Computed values

Calculations on Hf₃In₃IrPd [P-6] with BEEF-vdW yield an electronic density of states near the Fermi level (within about 0.2 eV) of 0.418 states/eV per atom.
Calculations on B19 AuTi (at 5 GPa) with GGA-PBEsol yield an electronic density of states near the Fermi level (within about 0.2 eV) of 0.941 states/eV per atom, a mean Fermi velocity ⟨v_F⟩ of 3.302 10⁵ m/s, a spin polarization near E_F of 5.78 % and a largest atomic spin magnetic moment of 0.381 μB. As measured, AuTi (orthorhombic Pmma) at ambient pressure has an ordered moment of 0.15 μB (for Ti, neutron diffraction).
Calculations on Li2CaAg2As2 [R-3m] with LDA yield an electronic density of states near the Fermi level (within about 0.2 eV) of 0.116 states/eV per atom.
With r²SCAN+SOC, we obtain for L12 Pd₃V (under uniaxial strain of +4.5% in the [001] direction, other dimensions fixed) (remark: doubtful: the cells may be in different spin or electronic states, so their differences needn't come from the stated change) an electronic density of states near the Fermi level (within about 0.2 eV) of 1.114 states/eV per atom and a largest atomic spin magnetic moment of 1.752 μB.
With SOGGA11, we obtain for PtS₆V₂ [C2/m] an electronic density of states near the Fermi level (within about 0.2 eV) of 0.189 states/eV per atom.
Calculations on Ca₂Ga₆GeSi [Amm2] with r²SCAN yield an electronic density of states near the Fermi level (within about 0.2 eV) of 0.217 states/eV per atom.
With WC, we obtain for FeB [P-6m2] an electronic density of states near the Fermi level (within about 0.2 eV) of 0.441 states/eV per atom and a mean Fermi velocity ⟨v_F⟩ of 3.638 10⁵ m/s.
With MS1, we obtain for Ga₂Hf₃ [P4/mbm] an electronic density of states near the Fermi level (within about 0.2 eV) of 1.020 states/eV per atom.